First-principles data

When MgTaRu2 (Fm-3m) is calculated with N12, the density of states N(E) averaged over approximately E_F ± 0.2 eV is 0.755 states/eV per atom and the Fermi-surface average of v_F is 4.028 10⁵ m/s.
When monoclinic Fe₂Pt₄SeS₃ (Cm) is calculated with HSE06 (remark: doubtful: the run may have ended in a false, metastable or unconverged electronic or spin state), the density of states N(E) averaged over approximately E_F ± 0.2 eV is 0.344 states/eV per atom.
We ran r2SCAN on hexagonal TaNbIr₆ (P-6m2) (+4.5% biaxial strain in (0001), no Poisson relaxation) and found that its density of states N(E) averaged over approximately E_F ± 0.2 eV is 0.414 states/eV per atom, its total energy per atom referenced to zero strain is 132.7 meV atom⁻¹ and its direction-averaged in-plane stress σ_ip (positive for tension) is 28.07 GPa.
When CoNi3 (alloy, Fm-3m) is measured, the ordered moment is 1.9 μB (for Co, neutron diffuse scattering). When tetragonal CoNi₃ (I4/mmm) is calculated with HSE06, the density of states N(E) averaged over approximately E_F ± 0.2 eV is 0.412 states/eV per atom, the spin polarization near E_F is -49.38 % and the maximum spin magnetic moment on a single atom is 2.084 μB.